DFT results

| compound | space group | functional | mean atomic volume [Å3/atom] | experiment |
|---|---|---|---|---|
| tetragonal CrMn2AlC | P4/mmm, No. 123 | r²SCAN | 12.1 | - |
| rhombohedral LaNdN2 | R-3m, No. 166 | r²SCAN | 17.9 | - |
| rhombohedral LaMgPd4Sb2 | R-3m, No. 166 | r²SCAN | 19.7 | - |
| Ca2Ni4GaAs3 | P-4m2 | r²SCAN | 16.0 | - |
| tetragonal CaAu3Sn | P4/nmm, No. 129 | r²SCAN | 22.8 | - |
| monoclinic Rb3CdFe2F9 | C2, No. 5 | r²SCAN+U | 15.4 | - |
| triclinic KAgIBr6 | P1, No. 1 | r²SCAN+rVV10 | 32.3 | - |
| orthorhombic Ba4Ir | Fdd2, No. 43 | r²SCAN | 51.7 | - |
| trigonal WAlSi | P3212, No. 153 | r²SCAN | 14.2 | - |
| trigonal BaTi(PO4)2 | P-3m1, No. 164 | r²SCAN | 14.1 | - |
| tetragonal Zr2RuPt3Si4 | P-4m2, No. 115 | r²SCAN | 16.0 | - |
| trigonal HgCdNiF6 | P-31c, No. 163 | r²SCAN+U | 13.8 | - |
| ScTaIr2Sb2 | Pmn21 | r²SCAN | 20.3 | - |
| monoclinic V3SBr6Cl | Cm, No. 8 | r²SCAN+U+rVV10 | 24.9 | - |
| monoclinic In6Ga2Bi | C2/m, No. 12 | r²SCAN | 25.9 | - |
| triclinic C5H11Cl2O3V | P-1, No. 2 | r²SCAN+rVV10 | 9.8 | volume 10.35 Å³/atom (173 K, diffraction) |
| orthorhombic Nb3O7F | Cmmm, No. 65 | r²SCAN | 12.1 | - |
| InTi3Se6 | P-3m1 | r²SCAN+rVV10 | 22.4 | - |
| Rb12Au6O | R-3 | r²SCAN | 45.0 | - |
| triclinic Eu2(AsO4)(CO3) | P-1, No. 2 | r²SCAN | 12.9 | - |
| tetragonal Cs2TlCu2Br7 | I4/mmm, No. 139 | r²SCAN+rVV10 | 30.1 | - |
| tetragonal Sr2Ag4AuGa3 | P-4m2, No. 115 | r²SCAN | 22.2 | - |
| hexagonal diamond Sn | - | r²SCAN | 35.4 | Sn (I41/amd): volume 27.06 Å³/atom (298 K, diffraction) |
| tetragonal SrAg2MnS4 | I-42m, No. 121 | r²SCAN | 21.7 | - |